C₆GeSi₅ [P3m1] | PBEsol | direction-averaged hole mass m_h (harmonic mean) 0.605 m_0
Hf₂PtS₅Se, 2D sheet, +1% in-plane uniaxial strain perpendicular to the shortest lattice vector | HSE06@PBE (remark: doubtful) | conduction band minimum below the vacuum level 4.63 eV
RbO3Br [R3m], on the lattice of CsO3Br | PBEsol | minimum optical phonon frequency ω_min at the Γ point (imaginary modes negative) 55.73 1/cm
MoSTe₃W [P3m1], (0001) in-plane biaxial strain of +2.4%, no out-of-plane cell relaxation | rev-vdW-DF2 | strain energy per atom 13.72 meV/atom | mean biaxial stress (tension positive) 3.786 GPa
Ag₄CdSb₂ [R-3m] | PBE | electronic density of states near the Fermi level (within about 0.2 eV) 0.334 states/eV per atom
ordered MoS₁.₅Se₀.₅ [P3m1] | GFN1-xTB (tight binding) (remark: doubtful: it relaxed to a cell whose proportions differ from the given one's by over 8%) | C33 78.55 GPa | C44 6.76 GPa | Poisson's ratio (Voigt–Reuss–Hill average) 0.298
HfN₃Zr₂ [P-3m1], -2.4% axial strain in the [11-20] direction | PBEsol | cell volume per atom 11.5 Å3/atom
eta2-AlCu [C2/m], +3% uniaxial strain along [001] | r2SCAN | first-shell Al bond distance (max.) 3.129 Å | average lateral strain -0.656 %
C₂Ge₂HfSi₃ [P3m1] | WC | electronic density of states near the Fermi level (within about 0.2 eV) 0.310 states/eV per atom
rock-salt argentous fluoride, +2.4% axial strain in the [001] direction | PET-MAD-S 1.6 (machine-learned potential) | minimum optical phonon frequency ω_min at the Γ point (imaginary modes negative) 165.6 1/cm
Co [Fm-3m], +2.4% biaxial strain in the (001) plane | PBE | computed energy band gap 0.00 eV [experiment: unstrained Co (A1, Fm-3m): band gap 0 eV (metallic, no gap)]
AgAlCuPt [Pmmm], at p = 9 GPa | PBEsol | a-axis length 3.534 Å | lattice parameter b 3.813 Å | lattice constant c 4.015 Å | calculated density 12.08 g cm⁻³ | mean nearest-neighbour distance 2.600 Å
AlBIn₂N₄ [Pm] | r2SCAN (remark: doubtful) | direction-averaged hole mass m_h (harmonic mean) 0.936 m_0
indium metaphosphate [Cc], -1% (001) biaxial strain | r2SCAN | first-shell O bond distance (max.) 1.593 Å | perpendicular strain ε_⊥ along the (001) normal 0.706 %
B2 CoAl [Pm-3m] | WC | electronic density of states near the Fermi level (within about 0.2 eV) 0.391 states/eV per atom | average Fermi velocity 3.367 10⁵ m/s
β-B₄LaO₁₂Sc₃ [R32] | HSE06 | computed energy band gap 6.53 eV
Ca₆GeO₂Si [Imm2] | HSE06@PBE | computed lowest direct band-gap energy E_dir 0.817 eV [experiment: Ca6GeO2Si (alloy, Pnma): band gap 0.84 eV (diffuse reflectance)]
Se₄SnV [P-3m1], +2% axial strain in the [11-20] direction | PBE+D3(BJ) | a-axis length 3.647 Å | lattice constant c 23.22 Å | calculated density 5.950 g cm⁻³ | mean nearest-neighbour distance 2.604 Å | minimum distance from V to its nearest neighbors 2.528 Å | first-shell V bond distance (max.) 2.560 Å
Cu₂GaInO₄ [P-6m2] | SevenNet-l3i5+D3(BJ) (machine-learned potential) | minimum optical phonon frequency ω_min at the Γ point (imaginary modes negative) 27.39 1/cm
NbS₄W [Cm], +2.4% (100) biaxial strain | LDA | electronic density of states near the Fermi level (within about 0.2 eV) 0.438 states/eV per atom
CdSb2 [Pna21] | vdW-DF-C09 | average electron effective mass 0.11 m_0
lutetium sesquioxide [R3m] | PET-OMat-S+D3(BJ) (machine-learned potential) (remark: without LO-TO splitting) | maximum zone-center phonon frequency (no LO-TO splitting) 604 1/cm [experiment: Lu2O3 (Ia-3): highest zone-centre phonon 612 cm⁻¹ (Raman)]
IrO₅W [Amm2] | PBEsol | electronic density of states near the Fermi level (within about 0.2 eV) 0.237 states/eV per atom
ordered W₀.₅Mo₀.₅O₃ [P4mm], -1.2% (001) biaxial strain | PBE0@PBE | computed energy band gap 2.41 eV
ordered CdS₀.₅Te₀.₅ [P3m1] | PBE+D3 | cell volume per atom 30.0 Å3/atom
Al₂NP [P3m1], +1% (0001) biaxial strain | B3LYP | computed energy band gap 1.02 eV
ordered Sc₀.₆Ga₀.₄N [I4/mmm] | BLYP (remark: doubtful: it includes the strain energy of another functional's geometry) | E_form -1.22 eV per atom
Ge₄Si₇Sn₃ [Cm], +3.6% (010) biaxial strain | PET-OMat-S (machine-learned potential) | cell volume per atom 25.7 Å3/atom
Al₂Ga₃InN₆ [P-4m2], -1.5% (110) biaxial strain | PET-OMat-S (machine-learned potential) | cell volume per atom 11.8 Å3/atom
As₃GaIn₂ [I-4m2], +1.2% (001) biaxial strain | HSEsol | computed energy band gap 0.40 eV
ordered TlCl₀.₅Br₀.₅ [Imma] | PBEsol | average electron effective mass 0.33 m_0
ordered InP₀.₅As₀.₅ [P-4m2] | PET-OMAD-S (machine-learned potential) (remark: without LO-TO splitting) | maximum zone-center phonon frequency (no LO-TO splitting) 312 1/cm